Computed values

fct iron platinum / DFT (PBE) / net magnetic moment μ: 1.63 μ_B/atom [measured: net moment 1.7 μB/atom]
ordered Sb$_2$Se$_{0.5}$S$_{2.5}$ [No. 11] / DFT (PBEsol) / average volume per atom: 24.1 Å³ per atom
ordered W$_{0.25}$Mo$_{0.75}$S$_{1.5}$Se$_{0.5}$ [No. 25] / r2SCAN+rVV10 / average electron effective mass: 0.57 m0
FeCu$_3$Si$_4$ [No. 146], P = 7.5 GPa / PET-MAD-S 1.6 (machine-learned potential) / average volume per atom: 11.5 Å³ per atom